Calculated properties

formula  space group  measured  method  volume [Å³ per atom]
Cr2Sr3O8  R-3m  volume 13.89 Å³/atom (diffraction)  r²SCAN  13.8
Ga5Gd3O12  Ia-3d  volume 11.87 Å³/atom (diffraction)  HSE06  11.9
Na3VB6O13  P212121  volume 10.77 Å³/atom (273 K, diffraction)  revPBE+D3  10.7
kyawthuite (BiSbO4)  -  volume 12.86 Å³/atom (293 K, diffraction)  PBE+D3  13.2
YAu3  Pmmn  -  SCAN  19.4
TbB4  P4/mbm  volume 10.25 Å³/atom (diffraction)  vdW-DF3-opt2  10.1
skutterudite RhAs3  -  volume 18.86 Å³/atom (diffraction)  revPBE+D3  18.7
VPbO3Cl  Pnma  -  PBE  17.5
rock-salt HfN  Fm-3m  volume 11.53 Å³/atom (diffraction)  PBE+D3  11.5
AlI3  P2_1/c  volume 41.17 Å³/atom (diffraction)  vdW-DF2  45.5
CuEr2BaO5  Pnma  volume 13.53 Å³/atom (diffraction)  PBE+D3  13.4
Ga5Ba4LiSe12  P-42_1c  volume 27.35 Å³/atom (93 K, diffraction)  MS2  27.9
Cr5Ge3  I4/mcm  -  HSE06  15.8
alpha-Co  P6_3/mmc  volume 11.08 Å³/atom (diffraction)  LAK  11.4
Cd4P2I3  Pbca  volume 28.83 Å³/atom (diffraction)  r2SCAN+D4  29.0
Be2C  Fm-3m  volume 6.77 Å³/atom (diffraction)  rev-vdW-DF2  6.7